First-principles data

We ran PET-OMat-S (machine-learned potential) on Sc6SiGe2Se3 (C2/m, monoclinic) and found that its Voigt–Reuss–Hill shear modulus is 41.86 GPa, its modulus of elasticity (Hill average) is 105.5 GPa, its ω_max(Γ) of the simulation cell is 318.9 cm⁻¹, its mixing energy relative to Sc2GeSe and Sc2SiSe in the R-3m structure is 0.061 meV atom⁻¹, its ν (Hill average) is 0.260 and its aggregate compressional wave velocity VP is 5.357 km/s.

We ran PET-OMAD-S (machine-learned potential) on LiZrRuBi (F-43m) and found that its Voigt–Reuss–Hill shear modulus is 51.43 GPa, its modulus of elasticity (Hill average) is 135.2 GPa, its elastic modulus C11 is 170.9 GPa, its elastic modulus C12 is 96.70 GPa, its elastic modulus C44 is 64.04 GPa and its ν (Hill average) is 0.314.

When CaAuLi (Imm2, orthorhombic) is calculated with PET-OMAD-S (machine-learned potential), the Voigt–Reuss–Hill shear modulus is 17.05 GPa, the modulus of elasticity (Hill average) is 44.97 GPa, the ν (Hill average) is 0.319, the aggregate compressional wave velocity VP is 3.172 km/s, the shear sound speed (polycrystalline) is 1.636 km/s and the Debye temperature ΘD from the average sound velocity is 197.0 K.

When Ba3Ta2O8 (R-3m) is calculated with PBEsol, the Voigt–Reuss–Hill shear modulus is 25.52 GPa, the modulus of elasticity (Hill average) is 68.79 GPa, the elastic modulus C11 is 96.62 GPa, the elastic modulus C12 is 43.65 GPa, the elastic modulus C13 is 64.37 GPa and the elastic modulus C33 is 187.7 GPa.

We ran PET-MAD-S 1.6 (machine-learned potential) on Mg2Zn3STe4 (R3m, rhombohedral) and found that its Voigt–Reuss–Hill shear modulus is 18.59 GPa, its modulus of elasticity (Hill average) is 48.87 GPa, its elastic modulus C11 is 71.76 GPa, its elastic modulus C12 is 29.46 GPa, its elastic modulus C13 is 26.30 GPa and its elastic modulus C33 is 88.03 GPa.

When Cu2ZnI3Cl (Cm) is calculated with PET-OMat-S+D3(BJ) (machine-learned potential), the Voigt–Reuss–Hill shear modulus is 12.41 GPa, the modulus of elasticity (Hill average) is 32.74 GPa, the ω_max(Γ) of the simulation cell is 235.3 cm⁻¹, the mixing energy relative to Cu2ZnI4 and Cu2ZnCl4 in the P-42m structure is 15.53 meV atom⁻¹, the ν (Hill average) is 0.319 and the aggregate compressional wave velocity VP is 2.996 km/s.

We ran PET-OMAD-S (machine-learned potential) on ZrSi4C5 (I-4, tetragonal) and found that its Voigt–Reuss–Hill shear modulus is 85.09 GPa, its modulus of elasticity (Hill average) is 222.3 GPa, its elastic modulus C11 is 287.3 GPa, its elastic modulus C12 is 134.3 GPa, its elastic modulus C13 is 147.1 GPa and its elastic modulus C33 is 293.8 GPa.

When MoNi5 (P-62m, hexagonal) is calculated with PET-OMat-S (machine-learned potential), the Voigt–Reuss–Hill shear modulus is 80.32 GPa, the modulus of elasticity (Hill average) is 214.4 GPa, the elastic modulus C11 is 341.4 GPa, the elastic modulus C12 is 178.6 GPa, the elastic modulus C13 is 130.8 GPa and the elastic modulus C33 is 377.6 GPa.

We ran MACE-MPA-0 (machine-learned potential) on BaIrPdO6 (P312, trigonal) and found that its Voigt–Reuss–Hill shear modulus is 27.42 GPa, its modulus of elasticity (Hill average) is 74.26 GPa, its elastic modulus C11 is 142.7 GPa, its elastic modulus C12 is 80.91 GPa, its elastic modulus C13 is 55.92 GPa and its elastic modulus C33 is 107.9 GPa.

When TiSiO4 (I-4m2, tetragonal) is calculated with MACE-MPA-0 (machine-learned potential), the Voigt–Reuss–Hill shear modulus is 87.88 GPa, the modulus of elasticity (Hill average) is 231.0 GPa, the elastic modulus C11 is 315.6 GPa, the elastic modulus C12 is 147.2 GPa, the elastic modulus C13 is 160.2 GPa and the elastic modulus C33 is 297.7 GPa.

We ran PET-OMAD-S (machine-learned potential) on MgZn3STe3 (Pmm2) and found that its Voigt–Reuss–Hill shear modulus is 19.91 GPa, its modulus of elasticity (Hill average) is 52.48 GPa, its ω_max(Γ) of the simulation cell is 283.3 cm⁻¹, its ν (Hill average) is 0.318, its aggregate compressional wave velocity VP is 3.888 km/s and its shear sound speed (polycrystalline) is 2.007 km/s.

We ran rVV10 on HfPtSSe3 (P3m1) and found that its Voigt–Reuss–Hill shear modulus is 24.09 GPa, its modulus of elasticity (Hill average) is 60.24 GPa, its elastic modulus C11 is 129.1 GPa, its elastic modulus C12 is 34.30 GPa and its elastic modulus C13 is 17.50 GPa.

We ran PBEsol on Cs2PtI2Br2 (Pmm2, orthorhombic) and found that its Voigt–Reuss–Hill shear modulus is 5.39 GPa, its modulus of elasticity (Hill average) is 13.47 GPa, its ν (Hill average) is 0.249, its aggregate compressional wave velocity VP is 1.858 km/s and its shear sound speed (polycrystalline) is 1.074 km/s.

We ran PET-OMat-S (machine-learned potential) on Sc3MgIn2 (P4/mmm, tetragonal) and found that its Voigt–Reuss–Hill shear modulus is 27.33 GPa, its modulus of elasticity (Hill average) is 71.25 GPa, its elastic modulus C11 is 68.65 GPa, its elastic modulus C12 is 55.85 GPa, its elastic modulus C13 is 55.49 GPa and its elastic modulus C33 is 74.01 GPa.

We ran r2SCAN on PbF2 (Fm-3m) and found that its Voigt–Reuss–Hill shear modulus is 24.90 GPa, its modulus of elasticity (Hill average) is 67.54 GPa, its elastic modulus C11 is 114.2 GPa, its elastic modulus C12 is 60.45 GPa and its elastic modulus C44 is 23.65 GPa. Experimentally, it has a shear modulus of 22.7 GPa (β), a Young's modulus of 60.6 GPa (β), a C11 of 96.08 GPa (single crystal, single-crystal elastic measurement), a C12 of 47.2 GPa (fluorite, single crystal) and a C44 of 24.54 GPa (fluorite, single crystal).

We ran SevenNet-0 (machine-learned potential) on RuNiIr (I4mm, tetragonal) and found that its Voigt–Reuss–Hill shear modulus is 60.82 GPa, its modulus of elasticity (Hill average) is 171.5 GPa, its elastic modulus C11 is 422.4 GPa, its elastic modulus C12 is 261.0 GPa, its elastic modulus C13 is 296.8 GPa and its elastic modulus C33 is 321.4 GPa.